Computed values

Task: estimate the HSE06 hybrid DFT result for GeSi5N8 (F-43m, cubic).
Answer: calculated E_g^dir 4.917 eV

Q: What does DD-RSH-CAM give for hexagonal BN (+1% uniaxial strain along [11-20])?
A: The calculated E_g^dir is 7.009 eV.
As measured, BN (hexagonal (h-BN), P63/mmc) has a smallest direct gap of 6.45 eV (film, doped, 300 K, photocurrent excitation spectroscopy).

Task: estimate the DFT (PBEsol) result for MoPd3 (Pmmn, orthorhombic).
Answer: density ρ 11.86 g/cc, average nearest-neighbor distance 2.691 angstrom, cell parameter a 4.511 angstrom, unit cell dimension b 5.382 angstrom, lattice constant c 4.788 angstrom and average of the 12 shortest interatomic distances from the Pd site 2.741 angstrom

Task: estimate the revTPSS result for CaSnTe2 (P4/mmm, tetragonal) (-4.5% biaxial strain in the (001) plane, other dimensions held).
Answer: calculated band gap E_g 0.00 eV

Q: What does DFT (PBEsol) give for LaAuSb (P63mc, hexagonal)?
A: The c-axis resistivity–mean free path product is 12.59 10⁻¹⁶ Ω m², the polycrystalline Poisson's ratio ν (Hill average) is 0.301, the aggregate compressional wave velocity V_P is 3.560 km s⁻¹, the transverse elastic wave velocity in the polycrystal is 1.900 km s⁻¹ and the Debye temperature (elastic) is 212.7 K.

Task: estimate the DFT (PBEsol) result for PbGe4C (P3m1, trigonal).
Answer: V/N 19.7 A^3/atom

Task: estimate the r2SCAN meta-GGA result for ScAsO3 (R3m, rhombohedral) (remark: doubtful).
Answer: κ_l,avg (300 K) 11.45 W/m-K, κ_L perpendicular to c at 300 K 12.75 W/m-K, κ_L,c(300 K) 8.835 W/m-K and mean phonon thermal conductivity κ_ph at 300 K, excluding phonon-isotope scattering 11.45 W/m-K

Q: What does PET-MAD-S 1.6 (machine-learned potential) give for K2RbYI6 (R3, rhombohedral)?
A: The incompressibility is 11 GPa.

Task: estimate the MACE-MPA-0 (machine-learned potential) result for Nb2Ni4Al3Ge3 (I4/mmm) (at 20 GPa).
Answer: V/N 12.5 A^3/atom

Task: estimate the DSH result for CdZnS2 (P63mc, hexagonal).
Answer: calculated band gap E_g 2.90 eV

Q: What does DFT (PBEsol) give for TaRu2Al3 (P4mm, tetragonal)?
A: The C33 is 264.4 GPa, the C44 is 123.5 GPa, the direction-averaged Drude plasma frequency is 2.871 eV, the ab-plane unscreened plasma frequency is 3.190 eV, the ħω_p,c is 2.091 eV and the ρ × λ (directional average) is 22.18 10⁻¹⁶ Ω m².

Task: estimate the PET-OMAD-S (machine-learned potential) result for AgAl4 (R-3m).
Answer: lowest zone-center optical phonon frequency (negative if imaginary) 73.02 1/cm